Simulation summary

According to HSE06+D3, PNO2F6 in C2/m (at 2 GPa) has a computed bandgap energy of 5.92 eV. According to DFT (PBEsol), HfNbC in Fmmm has a lowest q = 0 optical phonon frequency ν_opt (minus sign if imaginary) of 117.2 1/cm, an electron-phonon coupling parameter of 0.503 and an electron mean free path at room temperature of 6.150 nm. At the HSE06 hybrid DFT level, ScInAl2N4 in C2/m shows a computed minimum direct energy gap of 3.316 eV, a G_H of 153.4 GPa, an isotropic Young's modulus in the Voigt–Reuss–Hill (VRH) scheme of 378.0 GPa, a Hill-averaged Poisson ratio of 0.232, a speed of sound (longitudinal, polycrystalline) of 8.878 km/s and a S-wave velocity of the polycrystalline material of 5.243 km/s. According to DFT (PBEsol), TaVGe in Fmmm has a density of states within about 0.2 eV of the Fermi energy of 0.927 states/eV per atom, a G_H of 84.16 GPa, an isotropic Young's modulus in the Voigt–Reuss–Hill (VRH) scheme of 220.2 GPa, a Drude ħω_p (rms average over x, y and z) of 3.476 eV, a product of resistivity and electron mean free path, averaged over directions of 12.33 10⁻¹⁶ Ω m² and a Hill-averaged Poisson ratio of 0.308. At the r²SCAN+D3(BJ)-ATM level, TiAs2S6 in R3 shows a computed bandgap energy of 1.42 eV. At the SCAN level, LaCo in R-3m shows a computed bandgap energy of 0.00 eV. At the r²SCAN+D3(BJ) level, CaZn2SO6 in R-3 shows an ε_s of 11.4. At the GFN1-xTB (tight binding) level, B7N5P2 in I-4m2 (at 5 GPa) shows a computed minimum direct energy gap of 3.704 eV. At the HSE06 hybrid DFT level, In2Te in Cmcm (+2% biaxial strain in the (100) plane) shows a computed bandgap energy of 0.00 eV. At the WC level, HfTaV2C4 in Cmmm shows a density of states within about 0.2 eV of the Fermi energy of 0.502 states/eV per atom. At the r2SCAN meta-GGA level, CoPt2NiSi2 in R3m (-0.75% biaxial strain in the (0001) plane) shows an average volume per atom of 13.6 A^3/atom. At the DFT (PBEsol) level, Y3HfO in Pm-3m shows an average volume per atom of 21.6 A^3/atom. According to DFT (PBEsol), Y4AsP2Se in P2/m (+0.75% biaxial strain in the (001) plane) has an average volume per atom of 22.9 A^3/atom. At the PBEsol on HSE06 bands+SOC level, AlBNAs in R3m (-3% biaxial strain in the (11-20) plane) (remark: doubtful) shows a 300 K hole mobility μ_p, avg. over crystal directions of 305.2 cm² V⁻¹ s⁻¹, a mean in-plane hole mobility at room temperature (plane of strain) of 290.0 cm² V⁻¹ s⁻¹ and a μ_h (300 K, perpendicular to the strained plane) of 335.6 cm² V⁻¹ s⁻¹. At the PBEsol+DMFT level, MnFeSi4 in P4/mmm shows a maximum dynamically screened moment of a d shell in the paramagnetic state of 0.438 μB, a largest instantaneous d-shell moment m_inst of 1.800 μB and a quasi-particle mass in units of the bare band mass of 1.488. At the r2SCAN meta-GGA level, Ti3MoCuNi in I4/mmm (+2% biaxial strain in the (110) plane) shows a strain along the (110) plane normal of -2.238 %. According to r2SCAN meta-GGA, Mg3Zn2SeTe4 in R3m has a computed minimum direct energy gap of 1.239 eV. At the r2SCAN meta-GGA level, PbSe in R3m shows an average volume per atom of 34.4 A^3/atom. Experiment gives PbSe (Fm-3m) a volume of 28.71 Å³/atom (diffraction). At the DFT-LDA level, open-framework Si (Si24) in Cmcm (-0.5% biaxial strain in the (010) plane) shows an average volume per atom of 21.0 A^3/atom. Measurements on unstrained Si (Fd-3m) find a volume of 20.02 Å³/atom (diffraction). At the DFT (PBEsol) level, LaRh2Cu4 in I4/mmm shows a lowest q = 0 optical phonon frequency ν_opt (minus sign if imaginary) of 77.48 1/cm, an e-ph resistivity at room temperature (I ∥ ab) of 41.36 μΩ-cm, a c-axis ρ_e-ph at room temperature of 29.86 μΩ-cm, an electron-phonon coupling parameter of 0.466 and an electron mean free path at room temperature of 3.273 nm. At the DFT (PBEsol) level, BeHgSn2As4 in I-4 shows a C44 of 40.80 GPa, a Hill-averaged Poisson ratio of 0.282, a speed of sound (longitudinal, polycrystalline) of 4.044 km/s, a S-wave velocity of the polycrystalline material of 2.229 km/s and an elastic Debye temperature θ_D of 253.5 K. According to DD-r²SCANH, Ba2HfS2Se2 in I4/mmm (+2.4% biaxial strain in the (001) plane, other dimensions held) has a computed minimum direct energy gap of 1.964 eV. At the rev-vdW-DF2 level, YPb2 in P2_1/m (remark: doubtful) shows a density of states within about 0.4 eV of the Fermi energy of 0.590 states/eV per atom. According to r2SCAN meta-GGA, In7AlP8 in F-43m (on the lattice of In7AlAs8) has an average nearest-neighbor distance ⟨d_NN⟩ of 2.585 angstrom and an average nearest-neighbor distance at the 4-coordinate P site of 2.622 angstrom.